Calculated properties

| crystal | space group | case | theory | remark | largest spin moment on one atom [μB] | measured |
|---|---|---|---|---|---|---|
| Ca2VO3 | Immm | - | AM05 | - | 2.353 | - |
| hexagonal Tb2O3 | - | - | r2SCAN | - | 5.873 | - |
| Cs2TaOCl5 | I4mm | Cs_i^×, 36-atom cell | LC-ωPBE | - | 0.742 | - |
| NaFeAlH6 | P312 | F_i^×, 72-atom cell | LDA | doubtful: the cell's symmetry or starting geometry may have kept it from a lower structure | 0.191 | - |
| (001) MgFeF4 surface | C2/c | 7.1 Å film | HSE06 | - | 3.548 | - |
| VGaO2 | - | (11-20) film, about 8 Å thick (on the ordered crystal's own axes), with In for the outermost Ga | HSE06 | doubtful | 1.574 | - |
| PuI3 | Cmcm | - | r2SCAN+D3(BJ) | - | 4.934 | - |
| KNaMnH6 | F-43m | - | HSE06 | - | 2.373 | - |
| LaNiO3 | R-3c | - | HSE06 | - | 1.210 | - |
| Pu2O3 | P-3m1 | - | vdW-DF2 | - | 4.942 | ordered moment = 0.6 μB (for Pu, below 19 K, by neutron diffraction, on a polycrystal) |
| MnPt3O6 | Cmmm | neutral Pt vacancy (6-fold site), 30-atom cell | HSE06 | not the ground state; doubtful: the result may have an error that comes from the set-up or the analysis | 3.869 | - |
| CsFeI4 | P2_1/c | - | PBEsol | not the ground state | 3.548 | - |
| GdTl9Te6 | I4/m | - | PBEsol | - | 6.923 | - |
| RbCuMnS2 | I-4m2 | - | LDA | - | 3.974 | - |
| BaHfAs2O8 | C2/m | N_O (site 2 of 3), 1 in 24 | r2SCAN | doubtful: two programs disagree under PBEsol | 0.592 | - |
| (010) Ag2MnCr2S6 surface | C2/m | 15.4 Å film | r2SCAN | - | 3.303 | - |
| anti-ReO3 Cu3N | - | Cr_Cu, 2.08% Cr | r2SCAN | doubtful: differences from other cells or methods may come from unequal k-meshes, smearings or other settings | 3.349 | - |
| Ti2VO6 | Pnnm | - | HSE06 | - | 0.816 | - |
| MnCoO4 | C2/m | two-dimensional crystal, 3 layers | MGGAC | - | 2.901 | - |
| (100) K2MnI5 surface | I4mm | 4.2 Å film | TM | - | 3.844 | - |
| AlVO3 | C2/m | - | PBEsol | - | 1.822 | - |
| (100) PrAu2Si2 surface | I4/mmm | 8.5 Å film | PBEsol | - | 2.255 | - |
| Sr4HgSn2 | R-3m | Bi_Sn, 1 in 8 | HSE12s | - | 0.060 | - |
| (0001) Ni3Fe surface | P6_3/mmc | 6.0 Å film | HSE06 | - | 3.451 | - |
| (110) HfV2O6 surface | C2/m | 6.5 Å film | PBEsol | - | 0.977 | - |
| (101) CsCuF3 surface | P4/mbm | 8.4 Å film | r2SCAN | - | 0.770 | - |
| (11-20) CrCdO6I surface | P312 | 10.2 Å film | HSE06 | not the ground state; doubtful: two programs disagree under PBEsol | 2.514 | - |
| Ca3SbBr3 | Pm-3m | Sb_Br^×, 28-atom cell | r2SCAN | doubtful | 0.876 | - |
| Cs2IrF6 | Fm-3m | - | r2SCAN+D3(BJ) | - | 0.572 | - |
| orthorhombic Cd2SnO4 | - | Re substituting for Sn, 1 in 4 | r2SCAN+D3(BJ) | doubtful: differences from other cells or methods may come from unequal k-meshes, smearings or other settings | 1.699 | - |
| KRb2TiCl6 | R-3 | - | HISS | - | 0.892 | - |
| (11-20) Ti4CrAlC2 surface | P-6m2 | 7.5 Å film | r2SCAN | doubtful: the cells may be in different spin or electronic states, so their differences needn't come from the stated change | 3.408 | - |